{"formula": "C₆H₈N₁₀O₁₀", "sg": "P1̄, #2", "case": "under 6 GPa", "xc": "r2SCAN+D3(BJ)", "volume [Å³/atom]": 8.2, "observed": "C6H8N10O10 (P-1) at ambient pressure: volume = 10.11 Å³/atom (173 K, diffraction)"}
{"formula": "CoPtRu₂Al₄", "sg": "P4mm, #99", "xc": "SevenNet-0 (machine-learned potential)", "volume [Å³/atom]": 13.3}